Computed values

When CaZn4Te5 in I-4m2 is calculated with SCAN (remark: doubtful: it includes the strain energy of another functional's geometry), the ΔHf is -0.65 eV/atom.
Experimentally, SmBi2O4Br (P4/mmm) has a = 3.908, c = 9.194 Å (diffraction). When SmBi2O4Br in #123 is calculated with GGA-PBEsol, the lattice parameter a is 3.891 Å, the c is 9.162 Å, the crystallographic density Dx is 8.525 g/cm3 and the mean nearest-neighbour distance is 2.407 Å.
When cubic antiperovskite Ca3NSb is calculated with HSE06@PBE, the calculated minimum direct band gap is 1.327 eV.
When GaSb3Se4Te2 in #160 ((0001) in-plane biaxial strain of +1.6%) is calculated with rev-vdW-DF2, the DOS within ~0.2 eV of EF is 0.080 states/eV per atom.
When YGaF6 in #225 is calculated with mBEEF, the atomic volume is 16.8 Å³/atom.
We ran r2SCAN+rVV10 on Ir4Ni in #166 and found that its atomic volume is 13.5 Å³/atom.
When GaAl2NP2 in #44 (under 3 GPa pressure) is calculated with GGA-PBEsol, the atomic volume is 16.3 Å³/atom.
When ZrTiMo2N2 in Pm is calculated with HISS, the DOS within ~0.2 eV of EF is 0.428 states/eV per atom.